Computed values

At the PBE+D3(BJ) level, ordered GaAs0.25P0.75 (P-43m) shows an E_f of -0.41 eV/atom.

At the r²SCAN level, Y2GeHfO7 (Cm) shows an E_f of -3.29 eV/atom.

At the PBE+U level, LiMnAsO4 (Pnma) shows an E_f of -2.08 eV/atom.

At the optB88-vdW level, ZrGeTe4 (Cmc21) (remark: doubtful: it includes the strain energy of another functional's geometry) shows an E_f of -0.51 eV/atom.

According to SevenNet-l3i5 (machine-learned potential), Ca2ZrSnO6 (P4/mmm) has an E_f of -2.58 eV/atom.

At the LAK level, NbMo (Cmmm) shows an E_f of -0.07 eV/atom.

According to SevenNet-0 (machine-learned potential), titanium orthosilicate (F-43m) (I-4 before relaxation) has an E_f of -2.96 eV/atom.

At the r²SCAN level, PtHgIn (P3m1) (P3m1-ordered, unlike-pair fraction 67%) shows an E_f of -0.28 eV/atom.

According to WC, HgZn5SeTe5 (P3m1) (remark: doubtful: it includes the strain energy of another functional's geometry) has an E_f of -0.37 eV/atom.

According to GGA-PBEsol, ZnCd2Se2Te (P3m1) has an E_f of -0.52 eV/atom.

According to GGA-PBE, Ag2SnPbI6 (P4/m) has an E_f of -0.26 eV/atom.

According to rVV10, SnGe2C3 (Imm2) (remark: doubtful: it includes the strain energy of another functional's geometry) has an E_f of 0.56 eV/atom.

At the PET-OMAD-S (machine-learned potential) level, LiSn2SbBr8 (P4mm) (remark: doubtful: it includes the strain energy of another functional's geometry) shows an E_f of -0.77 eV/atom.

According to GGA-PBE, Ge4SiC3 (P3m1) (remark: doubtful: it includes the strain energy of another functional's geometry) has an E_f of 1.12 eV/atom.

According to PET-OMat-S (machine-learned potential), V3Mo2N5 (R-3m) has an E_f of -0.70 eV/atom.

At the GGA-PBE level, Sc2GeSiO7 (Cm) shows an E_f of -2.82 eV/atom.

At the GGA-PBE level, YRu3Si2 (P6/mmm) (remark: doubtful: it includes the strain energy of another functional's geometry) shows an E_f of -0.62 eV/atom.

According to SevenNet-0 (machine-learned potential), platinum monosilicide (Fm-3m) has an E_f of -0.40 eV/atom. Experimentally, PtSi (Pnma) has a formation enthalpy of -120 kJ/mol, or -0.62 eV/atom (298.15 K).

At the PBEsol+D3 level, a two-dimensional structure of bismuth triselenide shows an E_f of -0.31 eV/atom.

At the GGA-PBEsol level, ZrAlFe4 (Pmma) (spin-polarized, FM) shows an E_f of -0.28 eV/atom.

According to MACE-MPA-0 (machine-learned potential), Li4In2GaAs (R-3m) has an E_f of -0.32 eV/atom.

According to MACE-MPA-0 (machine-learned potential), ordered Hf0.4Zr0.2Ti0.4N (R-3m) has an E_f of -1.76 eV/atom.

At the LDA level, ordered Cd0.4Zn0.6Se0.2Te0.8 (R3m) (remark: doubtful: it includes the strain energy of another functional's geometry) shows an E_f of -0.42 eV/atom.

At the GGA-PBEsol level, ordered Ta0.5Nb0.5Sb (Pc) shows an E_f of -0.11 eV/atom.

At the PW91 level, ordered TiGe0.5Si1.5 (Amm2) (remark: doubtful: it includes the strain energy of another functional's geometry) shows an E_f of -0.27 eV/atom.

At the TPSS level, KLiBi2O6 (R32) (remark: doubtful: it includes the strain energy of another functional's geometry) shows an E_f of -1.09 eV/atom.

According to GGA-PBEsol, La2NiSiS6 (P4/mmm) has an E_f of -1.21 eV/atom.

At the SCAN level, ordered HfTa0.5Nb0.5C2 (Imma) (Imma-ordered, unlike-pair fraction 62%) (remark: doubtful: it includes the strain energy of another functional's geometry) shows an E_f of -0.90 eV/atom.

At the r²SCAN level, CoPtPdNi (Pmmm) (remark: doubtful: it includes the strain energy of another functional's geometry) shows an E_f of -0.06 eV/atom.

At the GGA-PBE level, lithium metathioborate (I-42d) shows an E_f of -0.81 eV/atom.

At the GGA-PBE level, Nb8Ni2SiSb (P422) (remark: doubtful: it includes the strain energy of another functional's geometry) shows an E_f of -0.15 eV/atom.

At the PET-OMat-S (machine-learned potential) level, Ta5NbN6 (Imm2) shows an E_f of -1.18 eV/atom.